Crystal; Space group; System; Method; Remark; Top optical phonon [cm⁻¹]; expt.
Rb2Ni3S4; Fmmm, orthorhombic; ε_[010] = -0.75%, uniaxial; GGA-PBEsol; without LO-TO splitting; 380; -
RuCuAl2; P4/mmm, tetragonal; -; DFT-LDA; without LO-TO splitting; 420; -
Ta3Al2C3Si2; R3m, rhombohedral; -; PET-OMAD-S (machine-learned potential); without LO-TO splitting; 698; -
Ti2Mo5CrN8; P3m1, trigonal; -; PET-OMat-S (machine-learned potential); without LO-TO splitting; 627; -
alpha-NiS; P63/mmc, hexagonal; +2.4% (0001) biaxial strain; PET-OMat-S (machine-learned potential); without LO-TO splitting; 266; unstrained NiS (R3m): highest zone-centre phonon 370 cm⁻¹ (Raman)
half-Heusler YPtSb; -; -; GGA-PBEsol; without LO-TO splitting; 185; -
BaSrCaMgGe2O8; P3m1, trigonal; -; rigid-ion Morse (force field); without LO-TO splitting; 949; -
cubic GaSb; -; +1% (001) biaxial strain; GGA-PBEsol; without LO-TO splitting; 220; unstrained GaSb (zinc blende, F-43m): highest zone-centre phonon 225.6 cm⁻¹ (Raman scattering)